Calculated properties

[PBE] W2MoSi6 [C222], (001) surface, 6.6 Å film (remark: doubtful: it includes the strain energy of another functional's geometry): surface energy = 2.05 J/m2
[LDA] PbSnTe2, (110) film, ~10 Å slab cut parallel to the {100} planes of the cubic parent structure: electron affinity (EA) = 4.09 eV
[PBE] ordered W0.75Mo0.25Si2 [C2/m, no. 12], V_W^× center (site 1 of 2), vs. pure elements, 36 atoms/cell: energy of formation = 2.92 eV
[revPBE] 6H-silicon carbide: calculated largest eigenvalue gap in the neighborhood of the Fermi level = 2.057 eV, calculated E_gap (HOMO-LUMO) = 2.057 eV [measured: band gap = 3.03 eV (6H, 300 K)]
[r²SCAN] ordered MoS0.25Se1.75 [Cm, no. 8], V_Mo^× center (site 4 of 4), vs. pure elements, 24 atoms/cell (remark: doubtful: it includes the strain energy of another functional's geometry): energy of formation = 5.14 eV
[HSE06] K2TaSbO6 [P4/mmm, no. 123], N_O center (next to 1 Sb and 1 Ta), 16.7% N doping (remark: doubtful: the cell's symmetry or starting geometry may have kept it from a lower structure): calculated E_gap (HOMO-LUMO) = 0.000 eV
[PBE] PtSeTe [P3m1], (11-20) surface, 7.8 Å film: mean nearest-neighbor separation = 2.536 Å, film thickness measured between the outermost atomic centers = 6.216 Å, shortest interatomic distance = 2.437 Å
[MACE-MPA-0 (machine-learned potential)] ilmenite-type zinc metagermanate [R-3, no. 148], V_Zn^× center, vs. pure elements, 40 atoms/cell: energy of formation = 4.50 eV
[PBE] MgAg [R-3m], neutral Ag vacancy, 32-atom cell, Mg-rich (remark: doubtful: it includes the strain energy of another functional's geometry): energy of formation = 0.61 eV
[optB88-vdW] PtAs2 [C2/m], (001) surface, 11.0 Å film (remark: doubtful: it includes the strain energy of another functional's geometry): surface energy = 0.83 J/m2
[LDA] Cs4Cl3Br [Pmmm], Se substituting for Br, 1 in 4: substitution energy = 3.34 eV
[PBEsol] Pb2CGe [R3m], (11-20) surface, 6.6 Å film (remark: doubtful): electronic DOS in a window of about ±0.2 eV centered on the Fermi energy = 0.410 states/eV per atom
[PBE+D3(BJ)] SbGaSe2Te [R3m, no. 160], sheet, 1L (remark: doubtful): IP = 4.40 eV
[PBEsol] InAlO3 [C2/m, no. 12], (100) surface, 18.9 Å slab: surface energy = 0.50 J/m2
[LDA] GeBi2Te4 [R-3m, no. 166], sheet, 1L: heat of formation = -0.14 eV/atom
[HSE06] rocksalt tin(II) selenide [Fm-3m, no. 225], Sn_Se^× center, 32 atoms per supercell (remark: doubtful): total spin magnetic moment of the cell = 0.142 μ_B, largest local magnetic moment (spin contribution) = 0.010 μ_B
[PBE+D3(BJ)] TiSnS4 [P2/m, no. 10], sheet, thickness of 2 layers (remark: doubtful): electronic DOS in a window of about ±0.2 eV centered on the Fermi energy = 0.125 states/eV per atom
[LDA] LiNiZn2 [Fm-3m]: electronic DOS in a window of about ±0.4 eV centered on the Fermi energy = 0.372 states/eV per atom
[PBEsol] Li2GaPTe [P4/mmm]: lattice constant a = 3.567 Å, c = 7.684 Å, ρ_calc = 4.112 g/cc, mean nearest-neighbor separation = 2.545 Å, shortest interatomic distance = 2.439 Å
[PBE] CdCuSe2 [R3m, no. 160], (11-20) surface, 6.0 Å slab: calculated band-gap energy = 0.00 eV
[PBE] K2NiAs2 [Cmcm, no. 63] (remark: doubtful: the gap is so narrow that the bands may be crossed or inverted): calculated minimum direct band gap = 0.043 eV
[PET-OMat-S (machine-learned potential)] WZ aluminum arsenide, (10-10) surface, 13.9 Å slab: surface energy = 0.63 J/m2
[PBEsol] zincblende gallium bismuthide [F-43m, no. 216], (110) surface, 9.0 Å slab: electron affinity (EA) = 4.00 eV
[PBE0@PBE] Sr2F3Cl [R3m, no. 160]: calculated minimum direct band gap = 7.975 eV
[PBE] CrSn2, (0001) film, approximately 7 Å thick, with Mo on the outermost Cr sites: work function Φ = 4.25 eV
[PBEsol] NaPdPSe4 [Fmmm, no. 69], P_i^× center, vs. pure elements, 28 atoms/cell: energy of formation = 0.96 eV
[PET-OMAD-S (machine-learned potential)] Sc4AlN5 [C2/m]: average volume per atom = 10.6 Å^3/atom
[HSEsol] PbSnSeTe [R3m, no. 160], (11-20) surface, 4.4 Å slab: calculated minimum direct band gap = 1.648 eV
[PBE] ZnS2 (zinc disulfide) [Pa-3, no. 205], (001) surface, 12.0 Å slab: surface energy = 0.18 J/m2
[HSE06] scheelite-type zirconium orthosilicate, (001) surface, 13.3 Å slab: IP = 8.56 eV
[HSE06] MnBi2Te4 [R-3m, no. 166], sheet, thickness of 2 layers: IP = 5.10 eV
[HSE06] BiSeI [Pnma], (010) surface, 8.4 Å film: calculated minimum direct band gap = 2.685 eV [measured: BiSeI (Pnma): smallest direct gap = 1.39 eV (film, room-temperature photoluminescence peak)]